How well do first-principles methods describe Ni(IO3)2·4H2O (P21/c)?

Volume. Calculations give 10.19 Å³/atom with r2SCAN+rVV10. Measurements give 10.75 Å³/atom (diffraction).